Computed values

NbCu7 (Fm-3m) by PBEsol -> average volume per atom 12.4 Å3/atom
Fe2As2N3Br3 (No. 1), on the lattice of Fe2P2N3Br3 by evGW0@r²SCAN -> calculated band gap 1.86 eV
SrCuSeF (No. 129), +0.75% biaxial strain in the (001) plane by PBEsol -> average volume per atom 17.8 Å3/atom; vs measured: unstrained SrCuSeF (P4/nmm): volume 18.25 Å³/atom (diffraction)
Ti5Ir3 (No. 229) by HSE06 -> Poisson's ratio ν_H in the Hill approximation 0.350, v_L (polycrystal) 5.264 km/s, polycrystalline shear wave velocity 2.529 km/s, elastic Debye temperature θ_D 344.7 K